Calculated properties

## ErFe3N4 in Pnma, NM calculation
DFT-r2SCAN results
remark: 4f levels left out
calculated band gap: 0.00 eV

## ScAlCO in P63mc
DFT-HSE06 results
calculated band gap: 2.17 eV

## SrCuSF in P4/nmm
DFT-HSE06 results
calculated band gap: 2.87 eV
experimental value: band gap 3.1 eV

## Ge3MoO9 in P1
DFT-HSE06 results
calculated band gap: 4.43 eV

## Mn2TcSi in I4/mmm
DFT-r2SCAN results
calculated band gap: 0.00 eV

## As2TeS2 in Pnma
r2SCAN+rVV10 results
calculated band gap: 0.38 eV

## Ni2InAlO5 in P21/m
r2SCAN+U results
calculated band gap: 1.54 eV

## Cs6GaSb3 in P21/m
an optimally tuned hybrid with spin-orbit coupling results
calculated band gap: 1.43 eV

## Mg2GeO4 in Imma
DFT-r2SCAN results
calculated band gap: 3.80 eV
experimental value: Mg2GeO4 (spinel, Fd-3m): optical gap 5.1 eV (film, spectroscopic ellipsometry)

## Sr3LaScN4 in P-1
r2SCAN+rVV10 results
calculated band gap: 1.39 eV

## AlPO4 in P42/mmc
DD-RSH-CAM results
calculated band gap: 8.73 eV
experimental value: AlPO4 (phase not stated): optical gap 8.1 eV

## FeCo2Ni in Fm-3m
DFT-r2SCAN results
calculated band gap: 0.00 eV

## AgGeSiTe4 in P4/nmm
r2SCAN+rVV10 results
calculated band gap: 0.00 eV

## Be2Sc2CO3 in P21
DFT-HSE06 results
calculated band gap: 0.92 eV

## ZrSe2S in P21/m
DFT-HSE06 results
calculated band gap: 1.28 eV

## BaCo2GeO6 in C2/c
r2SCAN+U results
calculated band gap: 3.31 eV

## ScZrO2N in Ibca
DFT-HSE06 results
calculated band gap: 3.58 eV

## BaMo2O7 in P-1
DFT-r2SCAN results
calculated band gap: 3.28 eV

## MoMnRu6 in P-6m2
DFT-r2SCAN results
calculated band gap: 0.00 eV

## Tl2YOsO7 in Cmmm
DFT-HSE06 results
calculated band gap: 0.81 eV

## Co3B in I-4
DFT-r2SCAN results
calculated band gap: 0.00 eV
experimental value: Co3B (Pnma): band gap 0 eV (a metal, no gap)

## CoSnF4 in P2/c
r2SCAN+U+rVV10 results
calculated band gap: 2.97 eV

## L10 MnRh in P4/mmm
DFT-PBEsol results
calculated band gap: 0.00 eV

## RuPd3P5 in P1
r2SCAN+rVV10 results
calculated band gap: 0.00 eV